orthorhombic CoBaO2 (#63) was studied in r2SCAN meta-GGA, where its softest optical mode frequency at q = 0 (negative if unstable) equals 72.74 cm-1. cubic EuAgMgCa (#216) was studied in PET-OMat-S (machine-learned potential) (remark: not the ground state), where its isotropic aggregate V_P equals 3.164 km s⁻¹, its transverse sound velocity v_t of the polycrystalline aggregate equals 1.712 km s⁻¹ and its θ_D from the mean sound velocity equals 185.4 K. Ca2PtGaO6 (R-3) (at 16 GPa) was studied in HSE06 hybrid DFT, where its cell volume per atom equals 10.4 Å3/atom. Within r2SCAN meta-GGA, rhombohedral AlPdSr2 (#160) is found to have a basal-plane ρλ of 15.35 10⁻¹⁶ Ω m² and a ρ × λ parallel to the c axis of 25.32 10⁻¹⁶ Ω m². Within DFT (PBEsol), wurtzite zinc selenide (#186) is found to have a maximum phonon frequency at Γ (simulation cell) of 224.4 cm-1. Within HSE06 hybrid DFT, tetragonal HgK2SiSe4 (#121) (under uniaxial strain of +2.4% in the [001] direction) is found to have a calculated E_g of 2.51 eV. tetragonal Y2SiMoO8 (#82) ((001) plane strained biaxially by +2.4%) was studied in r2SCAN+D3(BJ)-ATM, where its softest optical mode frequency at q = 0 (negative if unstable) equals 110.2 cm-1, its mean high-frequency relative permittivity equals 4.302, its long-wavelength refractive index n_∞ averaged over polarisation directions equals 2.074 and its birefringence n_∥ − n_⊥ relative to the optic axis equals -0.091. cubic PdPtSr2 (#225) was studied in DFT (PBEsol) (remark: doubtful), where its mean magnitude of the group velocity on the Fermi surface equals 4.416 10⁵ m/s. Within r2SCAN meta-GGA, wurtzite cadmium selenide (#186) is found to have a cell volume per atom of 28.9 Å3/atom. When CdSe (P63mc) is measured, the volume is 28.05 Å³/atom (diffraction). rhombohedral ZrLa2MgO6 (#148) was studied in SOGGA (remark: without LO-TO splitting), where its top zone-centre optical mode equals 700 cm-1. Within PET-OMat-S (machine-learned potential), tetragonal Ta4N3 (#139) (under uniaxial strain of +0.8% in the [001] direction) is found to have a cell volume per atom of 12.0 Å3/atom. Within DFT (PBEsol), orthorhombic SnGeSe4 (#65) is found to have an enthalpy of formation of -0.04 eV atom⁻¹. Within DFT (PBEsol), Cs2Be2PAs (P-6m2) is found to have an enthalpy of formation of -0.33 eV atom⁻¹. Within HSE06 hybrid DFT, trigonal PtZrHfSe6 (#156) ((0001) plane strained biaxially by +1%) is found to have a calculated direct gap E_g,dir of 1.317 eV. monoclinic sodium hafnate (#15) was studied in r2SCAN meta-GGA, where its softest optical mode frequency at q = 0 (negative if unstable) equals 97.90 cm-1, its mean high-frequency relative permittivity equals 2.818 and its long-wavelength refractive index n_∞ averaged over polarisation directions equals 1.679. Within HSE06 hybrid DFT, BaTiS3 (R-3c) (on the lattice of BaHfS3) is found to have a calculated E_g of 0.82 eV. When unstrained BaTiS3 (quasi-1D hexagonal, P63cm) is measured, the band gap is 0.35 eV (polarised infrared transmission).